First-principles data

crystal, space group, case, theory, V/N [Å^3/atom], experiment
VSn2, P6_222, -, BEEF-vdW, 20, VSn2 (Fddd): volume 20.24 Å³/atom (diffraction)
3C-SiC, F-43m, -, PBEsol, 10, volume 10.35 Å³/atom (diffraction)
ZnPbSSe, R3m, -, PET-OMAD-S (machine-learned potential), 22, -
HfCoSi, Pnma, "biaxial ε∥ = +2.4%, (001) plane", r²SCAN, 15, -